Task: estimate the PBEsol0 result for HfSn2S4Se2 in Cm (-2.4% biaxial strain in the (001) plane).
Answer: computed smallest direct gap 2.223 eV

Task: estimate the r2SCANh result for orthorhombic Na2Te4TiTl2 in No. 21.
Answer: computed smallest direct gap 2.299 eV

Task: estimate the SCAN0 result for tetragonal Ga3InN4 in No. 115.
Answer: computed smallest direct gap 2.920 eV
When In0.25Ga0.75N (alloy, wurtzite, P63mc) is measured, the band gap is 2.71 eV (film, spectroscopic ellipsometry).

Task: estimate the GFN1-xTB (tight binding) result for Ge3Si in P3m1 (-1% biaxial strain in the (0001) plane) (remark: doubtful: the gap is so narrow that the bands may be crossed or inverted).
Answer: computed smallest direct gap 0.355 eV

Task: estimate the PBEsol0 result for monoclinic Br2HfI4Tl2 in No. 12.
Answer: computed smallest direct gap 3.626 eV

Q: What does r2SCANh give for trigonal Al4AsB2P5 in No. 156 (biaxially strained by +0.75% in the (0001) plane)?
A: The computed smallest direct gap is 1.513 eV, the energy relative to the unstrained structure is 1.194 meV per atom and the mean in-plane stress σ_∥ (positive = tensile) is 1.513 GPa.

Task: estimate the MN12-SX result for Ca2GeSiN4 in I-4.
Answer: computed smallest direct gap 5.133 eV

Q: What does DD-PBE0 give for KNa2VO4 in I-42m (at 5 GPa)?
A: The computed smallest direct gap is 7.590 eV.

Task: estimate the HSE result for tetragonal BF4Ga in No. 121.
Answer: computed smallest direct gap 6.380 eV

Q: What does r²SCAN give for tetragonal MgO3Zn2 in No. 139 (biaxially strained by +0.75% in the (001) plane)?
A: The computed smallest direct gap is 3.380 eV.
As measured, MgO3Zn2 (alloy, P63mc) has a band gap of 3.99 eV (film, optical transmission).

Q: What does r2SCAN+D4+SOC give for orthorhombic Cd2MgSeTe2 in No. 44?
A: The computed smallest direct gap is 1.299 eV.

Q: What does HISS give for orthorhombic Mg2RaS2Se in No. 71?
A: The computed smallest direct gap is 3.502 eV.

Task: estimate the WC result for KBaYWO6 in F-43m.
Answer: computed smallest direct gap 2.533 eV

Task: estimate the HSE result for trigonal Ga5InN6 in No. 156.
Answer: computed smallest direct gap 1.890 eV

Q: What does HSEsol give for ZnIn2Se4 in R3m (on the lattice of ZnIn2S4)?
A: The computed smallest direct gap is 1.210 eV.
As measured, unstrained ZnIn2Se4 (alloy, I-42m) has a smallest direct gap of 1.82 eV.

Task: estimate the HSE result for tetragonal As4Ga5P in No. 82.
Answer: computed smallest direct gap 1.557 eV
Measurements on As4Ga5P (alloy, F-43m) find a band gap of 1.62 eV (300 K).